Simulation summary

r2SCAN run on monoclinic calcium pyroniobate finished: volume per atom = 12.7 A^3/atom; vs expt.: volume = 12.75 Å³/atom (diffraction)
PBEsol, Reuss's bound at 300 K run on rock-salt scandium phosphide (Fm-3m) finished: Reuss lower bound on the bulk modulus at T = 300 K from GGA-PBEsol = 100.5 GPa
r2SCAN+rVV10 run on CdIn2Te3Se (P1) finished: magnetization M = 0.00 Bohr magnetons per atom
HSE06 run on yttrium copper sulfide YCuS2 (Pnma) finished: computed electronic band gap = 2.67 eV